Calculated properties

Ba3Ru2CoO9 in No. 164
functional: PBE+U
cell length a: 5.816 Å
lattice constant c: 14.04 Å

Sc2CaS4 in Fd-3m
functional: PBE
electron effective mass: 0.65 m_e

WMoO6 in Imma
functional: MACE-MPA-0 (machine-learned potential)
lowest optical phonon frequency at Γ (imaginary shown as negative): -195.8 cm⁻¹

ordered Na0.5Li0.5YSe2 in No. 8, in the NaLiY2S4 lattice
functional: r²SCAN
calculated Eg^dir: 1.587 eV

TaNbC2 in P-6, -2.4% biaxial strain in the (0001) plane, other dimensions held
functional: CHGNet 0.3.0 (machine-learned potential)
elastic strain energy: 29.76 meV/atom
mean in-plane normal stress in the tension-positive convention: -16.14 GPa

Nb4CN3 in No. 38, Amm2 configuration
functional: LDA
density of states within about 0.4 eV of the Fermi energy: 0.341 states/eV per atom
total energy with respect to the Cmm2-ordered phase: -1.789 meV/atom

tetragonal silicon disulfide, (001) in-plane biaxial strain of +0.8%
functional: PBE
elastic strain energy: 0.157 meV/atom
mean in-plane normal stress in the tension-positive convention: 0.199 GPa

LiGaF4 in No. 215
functional: PET-MAD-S 1.6 (machine-learned potential)
formation energy per atom: -2.9 eV atom⁻¹

Heusler Co2MnSi in Fm-3m, +2.25% shear strain between [110] and [001]
functional: PBEsol
calculated electronic band gap: 0.0 eV
observed: unstrained Co2MnSi (full-Heusler, Fm-3m): band gap 0 eV (metallic, no gap)

ordered WS1.25Se0.75 in No. 8, ordered, space group Cm, 45% unlike pairs
functional: GFN1-xTB (tight binding)
average volume per atom: 17 Å3/atom

TaSnTe4 in No. 187
functional: rev-vdW-DF2
average volume per atom: 29 Å3/atom

chalcopyrite copper indium diselenide in No. 122
functional: PBE
cell length a: 5.869 Å
lattice constant c: 11.81 Å
ρ: 5.492 g/cm^3
mean NN distance: 2.500 Å
observed: a = 5.783, c = 11.618 Å (chalcopyrite, 300 K, X-ray diffraction), density 5.77 g/cm³ (chalcopyrite)